Ba3SrNb2O9 [P63/mmc], -0.75% biaxial strain in the (0001) plane by PET-OMat-S+D3(BJ) (machine-learned potential) -> volume 16.7 Å³/atom; vs expt.: unstrained Ba3SrNb2O9 (P63/mmc): volume = 16.33 Å³/atom (diffraction)
B11 ZrAg by DFT (PBEsol) -> volume 19.4 Å³/atom; vs expt.: volume = 19.85 Å³/atom (diffraction)
SnZnO2 [P4mm], at 1 GPa by SevenNet-l3i5+D3(BJ) (machine-learned potential) -> volume 15.7 Å³/atom
SnGe3Si2N8 [Pm] by MACE-MPA-0 (machine-learned potential) -> volume 12.6 Å³/atom
ordered Hf0.875Zr0.125C [C2/m] by DFT-LDA -> volume 12.0 Å³/atom
c-BN by MACE-MPA-0 (machine-learned potential) -> volume 6.0 Å³/atom; vs expt.: volume = 5.91 Å³/atom (diffraction)
GePbCSn [P-4m2], -2.4% isotropic strain within the (001) plane by PET-OMAD-S (machine-learned potential) -> volume 22.4 Å³/atom
mackinawite (FeS) by r²SCAN+rVV10 -> volume 15.7 Å³/atom; vs expt.: volume = 16.98 Å³/atom (diffraction)
W2TeO9 [Cmmm] by MACE-MPA-0 (machine-learned potential) -> volume 15.4 Å³/atom
RuCo2Ni2Si10 [R3m], +1.2% isotropic strain within the (0001) plane by DFT (PBEsol) -> volume 13.3 Å³/atom
Bi2O2Se [I4/mmm] by DFT (PBEsol) -> volume 18.2 Å³/atom; vs expt.: volume = 18.49 Å³/atom (diffraction)
cubic Mg2Sn by r2SCAN meta-GGA -> volume 25.6 Å³/atom; vs expt.: volume = 25.80 Å³/atom (diffraction)
hcp Ag [P63/mmc], relaxed from hcp by EAM (force field) -> volume 17.1 Å³/atom; vs expt.: volume = 17.81 Å³/atom (diffraction)
ZrPtGe [F-43m] by DFT (PBE) (remark: doubtful) -> volume 19.9 Å³/atom; vs expt.: ZrPtGe (Pnma): volume = 16.91 Å³/atom (295 K, diffraction)
CaZn2 [P6/mmm] by r2SCAN meta-GGA -> volume 21.6 Å³/atom
LiH [Fm-3m] by DFT (PBE) -> volume 8.0 Å³/atom; vs expt.: volume = 8.45 Å³/atom (diffraction)